formula	space group	theory	result	measured
C12H22Br2MgN10O6	P-1	r²SCAN+rVV10	hydrostatic bulk modulus 14.4 GPa	-
C6H4CuNO2	Fdd2	r²SCAN+rVV10	volume 10 Å³ per atom	volume = 11.05 Å³/atom (296 K, diffraction)